Simulation summary

crystal, symmetry, system, method, remark, V/N [A^3/atom], experiment
monoclinic BaBiO3, "C2/m, no. 12", +2% biaxial strain parallel to (100), PBE, -, 17.5, unstrained BaBiO3 (C2/m): volume 16.35 Å³/atom (diffraction)
SnGeO2, P4mm, -, LDA, -, 14.9, -
orthorhombic IrCuAl, "Fmmm, no. 69", -, SCAN, doubtful: it relaxed to a cell whose proportions differ from the given one's by over 8%, 13.2, -
SiSn, Pmma, -, GFN1-xTB (tight binding), -, 26.9, -